Calculated properties

A 2D sheet of Sb2SSeTe (R3m) (layer count 1) was studied in HSE06@PBE, where its calculated E_g (direct) equals 1.592 eV.
PbGe2Si9C12 (P3m1) was studied in GFN1-xTB (tight binding), where its v_t (polycrystal) equals 5.302 km s⁻¹ and its θ_D^el equals 768.3 K.
The (100) surface plane of ZnSnO3 (C2/m) (12.6 Å thick) was studied in HSE06@PBE, where its calculated E_g (direct) equals 2.229 eV. In experiments on bulk ZnSnO3 (R-3), the optical gap is 3.7 eV (at an unstated temperature, by optical absorption).
A neutral phosphorus-on-gallium antisite defect (next to 1 P and 3 Sb) in Ga3PAsSb (P3m1) (vs. pure elements, 24 atoms/cell) was studied in PBEsol+D3 (remark: doubtful: it includes the strain energy of another functional's geometry), where its formation energy equals 1.6 eV.
Si2SnGe (P-4m2) was studied in PET-OMAD-S (machine-learned potential), where its V/N equals 24 Å3/atom.
The (110) surface plane of ordered Sc0.5Ga0.25Al0.25N (P4/mmm) (10.8 Å thick) was studied in DFT-HSE06, where its E_vac − E_VBM equals 4.4 eV.
Within DFT-PBE, ordered GaSb0.75P0.25 (P-43m) (remark: doubtful: it includes the strain energy of another functional's geometry) is found to have a ΔE_mix vs. F-43m GaSb and F-43m GaP of 45.13 meV/atom.
Within LAK, Sn3Si8Ge (P31m) is found to have a calculated largest energy gap near the Fermi level of 0.355 eV and a calculated energy gap between occupied and unoccupied states of 0.355 eV.
The (110) surface plane of GaP (9.7 Å thick) was studied in HSE06@PBE, where its E_vac − E_VBM equals 5.8 eV. Experimentally, the (110) surface of GaP (F-43m) has an ionisation energy of 6.01 eV ((110) face).
A neutral cesium vacancy in ordered Cs0.5K0.5F (P4/mmm) (vs. pure elements, 32 atoms/cell) was studied in DFT-PBEsol, where its formation energy equals 5.4 eV.
Cd3F2Cl4 (I4/mmm) was studied in SevenNet-0 (machine-learned potential), where its frequency of the highest optical mode at Γ in the computed cell equals 432.9 cm⁻¹.
Copper incorporated on the magnesium sublattice in MgAl2TiO6 (P-3m1) (1 in every 4 substituted) was studied in DFT-PBEsol, where its energy of substitution equals 4.9 eV.
Within DFT-PBEsol, the (010) surface of Ni2GeSi (Pmc21) (16.9 Å film) is found to have a ⟨d_NN⟩ of 2.285 Å, a film thickness measured between the outermost atomic centers of 15.51 Å and a minimum nearest-neighbour distance of 2.213 Å.
Within HSE06@PBE, ordered W0.5Mo0.5S2 (C2/m) is found to have a calculated bandgap of 1.3 eV. Experimentally, W0.5Mo0.5S2 (alloy, P63/mmc) has a band gap of 1.4 eV (photoluminescence at ambient conditions).
A 2D sheet of GaS (R-3m) (4-layer) was studied in PBEsol+D3(BJ), where its CBM depth below vacuum equals 4.0 eV.
Within DFT-HSE06, HfPdSi (Pnma) is found to have a calculated bandgap of 0.0 eV.